Simulation summary

Within r2SCAN+U, the manganese tantalum oxide MnTa2O6 (P-31m) is found to have a mean atoms-in-molecules (AIM) charge on Mn of 1.64 e, a mean atoms-in-molecules (AIM) charge on Ta of 2.99 e and a mean atoms-in-molecules (AIM) charge on O of -1.27 e. Within r²SCAN, the lithium arsenide Li2As (P-62c) is found to have a colour parameter L* of 62, an a* coordinate in CIELAB color space of -3, a b* value of -9 and a CIELAB chroma of 10. the La-Co-Cu-Al compound LaCoCuAl5 (Imm2) was studied in r²SCAN, where its ρλ figure of merit along the worst transport axis equals 19.8 ×10⁻¹⁶ Ω m². Within r2SCAN+rVV10, SnN2F2 (Cm) is found to have a hole eff. mass (a direction) of 1.4 m₀ and a hole eff. mass (b direction) of 1.8 m₀. La2PtO4 (I4/mmm) was studied in r²SCAN, where its volume equals 15.0 Å3/atom. Within r2SCAN+U, the lanthanum manganese aluminum oxide LaMnAl11O19 (P6_3mc) is found to have a volume of 9.4 Å3/atom. CuSbS2 (C2/c) was studied in r2SCAN+rVV10, where its distance to the convex hull equals 158 meV per atom, its atomization energy per atom equals 3.44 eV atom⁻¹, its D_calc equals 4.05 g cm⁻³ and its ΔEf with SOC equals -0.166 eV atom⁻¹. Measurements on CuSbS2 (Pnma) find a formation enthalpy of -126.9 kJ/mol (powder, 298 K, EMF with a Cu+ solid electrolyte). Measurements on CuSbS2 (chalcostibite, Pnma) find a density of 5.01 g/cm³ (calculated from X-ray cell). Within r²SCAN, the 119Sn Mössbauer spectrum of PrAuSn (P63mc) is found to have an isomeric shift of Sn referred to CaSnO3 or SnO2 of 1.82 mm/s, an electric quadrupole splitting at the tin nucleus of -0.60 mm/s, a Sn-site Vzz of 7.24 ×10²¹ V/m² and a Sn-site field-gradient asymmetry parameter of 0.00. Within r2SCAN+rVV10 shifted to the HSE06 gap, CsCeZnTe3 (Cmcm) is found to have a RI (long-wavelength limit) of 2.35, an ε∞ of 5.51, a n(589 nm) of 2.49, a zero-frequency electronic birefringence Δn(0) of 0.134, a Δn at 589 nm of 0.176 and a direct absorption onset at α = 1 μm⁻¹ of 3.27 eV. Within r2SCAN+U, the potassium manganese chromium oxide KMnCr2O8 (P-1) is found to have a MFA critical temperature Tc of 45 K and a Weiss temperature θW of -49 K. Within r2SCAN+rVV10, Y4SbTeSe2 (P2/m) is found to have a mean atoms-in-molecules (AIM) charge on Y of 1.68 e, a mean atoms-in-molecules (AIM) charge on Sb of -1.84 e, a mean atoms-in-molecules (AIM) charge on Te of -1.48 e and a mean atoms-in-molecules (AIM) charge on Se of -1.70 e. Within r2SCAN+U shifted to the HSE06 gap, Ca2NiPoO6 (P21/c) is found to have a refractive index at 589 nm at 28° to the c axis of 2.41, a 589 nm refractive index along an indicatrix axis inclined at 61° to a of 2.42 and a refractive index at 589 nm in a direction 31° from the b axis of 2.44. Within r2SCAN+rVV10, the Ca-Bi compound CaBi (P6_3/mmc) is found to have an ε2^inter(3 eV) of 5.5 and an ε2^inter(5 eV) of 8.0. La2Mn3CuGe4 (P-4m2) was studied in r²SCAN, where its Cu quadrupolar coupling magnitude equals 0.875 MHz and its frequency of the uppermost Cu NQR line equals 0.483 MHz. Within r2SCAN+rVV10, the francium gold uranium selenide FrAuUSe3 (Cmcm) is found to have a mean atoms-in-molecules (AIM) charge on Fr of 0.81 e, a mean atoms-in-molecules (AIM) charge on Au of -0.17 e, a mean atoms-in-molecules (AIM) charge on U of 1.95 e and a mean atoms-in-molecules (AIM) charge on Se of -0.86 e. Within r²SCAN, Ti9ZnGa2 (P4/mmm) is found to have a mean atoms-in-molecules (AIM) charge on Ti of 0.55 e, a mean atoms-in-molecules (AIM) charge on Zn of -1.58 e and a mean atoms-in-molecules (AIM) charge on Ga of -1.71 e. C4H3Cl4O4Rb (P-1) was studied in r2SCAN+rVV10, where its effective mass of electrons equals 9.40 m₀. the magnesium ruthenium rhodium arsenide Mg2RuRhAs2 (Ibam) was studied in r²SCAN, where its Re εr at 633 nm wavelength equals 6.2 and its absorptive part ε2 of the complex permittivity for 633 nm light equals 11. Within r²SCAN, Au8InSi2 (C2/m) is found to have a distance between the nearest gold and silicon atoms of 2.50 Å and a distance between the nearest gold and indium atoms of 2.83 Å. Within r2SCAN+rVV10, the barium platinum bromide BaPtBr5 (C2/c) is found to have an enthalpy of formation of -1.25 eV atom⁻¹. the francium americium fluoride Fr2AmF6 (P-3m1) was studied in r²SCAN, where its magnetisation μ0M equals 0.30 T. the Cr-Fe compound CrFe (Cmme) was studied in r²SCAN, where its largest sphere-integrated spin magnetic moment equals 2.58 μ_B. Within r2SCAN+rVV10, the calcium silver uranium selenide CaAgUSe4 (Imma) is found to have a distance to the convex hull of 72 meV per atom, an atomization energy per atom of 4.46 eV atom⁻¹, a D_calc of 5.88 g cm⁻³ and a ΔEf with SOC of -1.306 eV atom⁻¹. Within r²SCAN, the titanium niobium carbide TiNb3C4 (Cmmm) is found to have a single-crystal elastic constant C11 of 572 GPa, a single-crystal elastic constant C12 of 131 GPa, a single-crystal elastic constant C13 of 195 GPa, a single-crystal elastic constant C22 of 645 GPa, a single-crystal elastic constant C23 of 129 GPa and a single-crystal elastic constant C33 of 577 GPa.